[LDA] Al3GaP2As2 (Pm): volume = 21.1 Å³ per atom
[GGA-PBEsol] L12 TiZn3 (Pm-3m): volume = 14.3 Å³ per atom [experimental value: volume 15.20 Å³/atom (diffraction)]
[SevenNet-0 (machine-learned potential)] InGa2N3 (Cmc21): volume = 13.0 Å³ per atom
[GGA-PBE] GaAl2PAs2 (P3m1): volume = 22.8 Å³ per atom
[GGA-PBEsol] Mg2TiGeO6 (R3): volume = 10.0 Å³ per atom
[PBE+D3(BJ)] zinc-blende GaP (F-43m): volume = 20.7 Å³ per atom [experimental value: volume 20.24 Å³/atom (diffraction)]
[GGA-PBEsol] CsKAgInCl6 (F-43m): volume = 27.5 Å³ per atom
[MACE-MPA-0 (machine-learned potential)] GaLuO3 (Cm): volume = 12.6 Å³ per atom
[LDA] Na4SeS5 (Cm): volume = 20.0 Å³ per atom
[rev-vdW-DF2] HfSnS4 (C2/m): volume = 22.8 Å³ per atom
[GGA-PBEsol] ZrSn3O8 (R-3): volume = 11.3 Å³ per atom
[GGA-PBEsol] RuGe (Pm-3m): volume = 13.5 Å³ per atom
[MACE-MPA-0 (machine-learned potential)] PtNiTe2 (P-3m1): volume = 20.7 Å³ per atom
[PET-OMat-S (machine-learned potential)] CdMgZn2S2Se2 (P2): volume = 24.1 Å³ per atom
[GGA-PBEsol] AuAg2 (P-3m1): volume = 16.9 Å³ per atom
[r²SCAN] CaBi2O6 (Pmn21): volume = 14.4 Å³ per atom